## A15 Nb3Ge [Pm-3n]
r²SCAN+rVV10 results
average volume per atom: 16.9 Å³ per atom
lab value: volume 17.25 Å³/atom (diffraction)

## cubic PYb [No. 225]
r²SCAN+D4 results
heat of formation: -1.47 eV atom⁻¹

## SmPO4 [P21/c]
HSE06+D3 results
remark: of the electrons alone, at long wavelengths
RI: 1.79
Δn: 0.0605

## Ca2Ta2O7 [C2]
PBEsol results
cell parameter a: 12.689 Å
lattice constant b: 7.362 Å
c: 42.374 Å
lattice angle β: 95.65 °

## CdCl2-type Cl2Ni [No. 166]
r²SCAN+U+rVV10, with HSE06's ε∞ results
remark: with the DFT code's ε∞
low-frequency dielectric constant: 5.3

## pyrochlore O7Ti2Y2
LDA results
cell parameter a: 9.959 Å
lab value: a = 10.095 Å (pyrochlore, X-ray diffraction)

## orthorhombic CsDyTe3Zn [No. 63]
HSE06 results
remark: 4f levels left out
calculated energy gap: 2.15 eV
lab value: band gap 2.12 eV (approximate value)

## CGeTi2 MAX phase [No. 194]
AM05 results
orientation-averaged shear modulus G: 117 GPa
orientation-averaged Young's modulus: 286 GPa
isotropic transverse contraction ratio: 0.218
elastic stiffness coefficient c11: 310 GPa
elastic stiffness coefficient c12: 82.7 GPa
elastic stiffness coefficient c13: 107 GPa

## cubic AlAu2Hf [No. 225]
r²SCAN results
heat of formation: -0.52 eV atom⁻¹

## D024 Pd3Zr [No. 194]
r²SCAN0 results
cell parameter a: 5.613 Å
c: 9.229 Å
lab value: a = 5.623, c = 9.254 Å (TiNi3 type)

## delafossite AlCuO2 [No. 166]
revPBE+D3 results
electronic dielectric constant: 5.65
lab value: electronic permittivity 5.1 (single crystal, in the basal plane, fit to refractive-index dispersion from interference fringes)

## Sn2P2Se6 [P21/c]
BLYP results
remark: it relaxed far from the starting structure
heat of formation: -0.21 eV atom⁻¹